Computed values

HSEsol run on Ce1 K2 O8 P2 in I41/amd finished: volume = 15.6 Å³/atom [measured: volume 15.86 Å³/atom (diffraction)]